First-principles data

Formula  Space group  System  Theory  Remark  Result  experimental value
ferroelectric orthorhombic HfO₂  -  under biaxial strain of +3% in the (001) plane  GGA-PBEsol  -  volume 11.4 Å3/atom  unstrained HfO2 (P21/c): volume 11.53 Å³/atom (diffraction)
MnPtNiIn  F4̄3m  -  GGA-PBEsol  -  unit-cell edge length a 6.175 Å; ρ 11.95 g/cc; mean nearest-neighbour (NN) spacing 2.674 Å  -
GeSc2Te4  I-4m2  -  PBE0  -  calculated minimum vertical band gap 1.392 eV  -
LiBiSe₃  R3̄c  -  GGA-PBEsol  -  volume 24.1 Å3/atom  -
MnFe₂PdNi₂  Cm  under biaxial strain of +1.2% in the (001) plane  GGA-PBEsol  -  volume 12.0 Å3/atom  -
Nb₂TiVO₈  Cm  -  GGA-PBEsol  doubtful: the average over energy may be far from the value at the Fermi level itself, and can even change the other way  density of electronic states g(E) within roughly 0.4 eV on either side of the Fermi level 0.402 states/eV per atom; spin polarisation of the electronic states near the Fermi level 61.19 %  -
Ga2PSb  P3m1  -  r²SCAN  -  density of electronic states g(E) within roughly 0.2 eV on either side of the Fermi level 0.022 states/eV per atom  -
GdYN₂  P6̄m2  at 15 GPa  revPBE  -  maximum atom-resolved spin moment 6.880 μ_B  -
WMoS4  P-3m1  -3% biaxial strain in the (0001) plane, other dimensions held  LDA  -  elastic strain energy 33.11 meV atom⁻¹; ⟨σ∥⟩ (tension positive) -11.05 GPa  -
Ga5As3Sb2  Cm  -1.2% biaxial strain in the (001) plane  MACE-MPA-0 (machine-learned potential)  -  volume 25.7 Å3/atom  -
Hf₃SSe₅  R3  under biaxial strain of +1% in the (0001) plane, other dimensions fixed  rev-vdW-DF2  -  average electron effective mass 0.49 m_0  -
KLiTaNbSe₆  R3  -  GGA-PBEsol  -  volume 23.7 Å3/atom  -
Cr3Ge  Pm-3n  -2% biaxial strain in the (001) plane  GGA-PBE  -  volume 11.7 Å3/atom  -
HfPtTe₄  P2/m  -  LDA  -  density of electronic states g(E) within roughly 0.2 eV on either side of the Fermi level 0.409 states/eV per atom  -
MnCoNi₆  P4/mmm  -  AM05  -  N(EF) 1.187 states/eV per atom; spin polarisation of the electronic states near the Fermi level -62.79 %; maximum atom-resolved spin moment 3.064 μ_B  -
Zr₂AuCuSi₄  P4̄m2  -  GGA-PBEsol  -  enthalpy of formation -0.58 eV per atom  -
HgIn  R3̄m  -  MS2  -  density of electronic states g(E) within roughly 0.2 eV on either side of the Fermi level 0.398 states/eV per atom; average Fermi velocity 13.45 10⁵ m/s  -
face-centered cubic Ni  -  -  r2SCAN+rVV10  -  bulk modulus K 226 GPa  bulk modulus 176 GPa (polycrystal, annealed, commercial purity)
Dion–Jacobson layered perovskite CsLaNb₂O₇  -  +1.5% axial strain in the [001] direction  GGA-PBEsol  -  unit-cell edge length a 3.868 Å; unit-cell parameter c 11.41 Å; ρ 5.537 g/cc; mean nearest-neighbour (NN) spacing 2.103 Å; shortest La–neighbor distance in the first coordination shell 2.671 Å; largest La–ligand distance in the first coordination shell 2.735 Å  unstrained CsLaNb2O7 (P4/mmm): a = 3.908, c = 11.16 Å (296 K, diffraction)
4H-SiC  P6₃mc  -  RPBE+D3  -  wavenumber of the lowest-lying optical phonon at the Brillouin zone centre (negative if imaginary) 191.5 1/cm  -
Y₂ScInN₄  P2/m  under biaxial strain of -0.8% in the (001) plane  GGA-PBEsol  doubtful  static relative permittivity 56.1  -
ZnSiN2  R3m  -  PET-OMat-S (machine-learned potential)  -  enthalpy of formation -0.53 eV per atom  -
WMoSe₃S  -  2D sheet  GGA-PBE  -  calculated VBM–CBM gap 1.56 eV  -
ilmenite-type MnGeO3  R-3  at 20 GPa  rigid-ion Morse (force field)  -  volume 9.6 Å3/atom  MnGeO3 (Pbca) at ambient pressure: volume 12.20 Å³/atom (diffraction)
AlH₃  R3̄c  +1% axial strain in the [0001] direction  r²SCAN  -  average electron effective mass 0.33 m_0  -
TiNbGe₂Si₂  C2  under biaxial strain of +1.6% in the (100) plane, other dimensions fixed  r²SCAN  -  density of electronic states g(E) within roughly 0.2 eV on either side of the Fermi level 0.296 states/eV per atom  -
BaCaTi₂O₆  I4̄2m  -  rigid-ion Morse (force field)  doubtful  wavenumber of the lowest-lying optical phonon at the Brillouin zone centre (negative if imaginary) 45.56 1/cm  -
Cd4SeTe3  Cm  +2.4% biaxial strain in the (100) plane, other dimensions held  GGA-PBE  -  average electron effective mass 0.04 m_0  -
Zr₂CS₂  I4/mmm  -  PBE+D3(BJ)  without LO-TO splitting  highest-frequency Γ mode without LO–TO splitting 522 1/cm  -
BeMg₃Hg₃S₇  R3m  under biaxial strain of +1.5% in the (0001) plane  LDA  -  average electron effective mass 0.12 m_0  -
TiSe2  P42/nmc  -  PET-OMAD-S (machine-learned potential)  -  enthalpy of formation -0.78 eV per atom  -
ZrTiV2Si4  Pmmm  -  GGA-PBEsol  -  volume 14.2 Å3/atom  -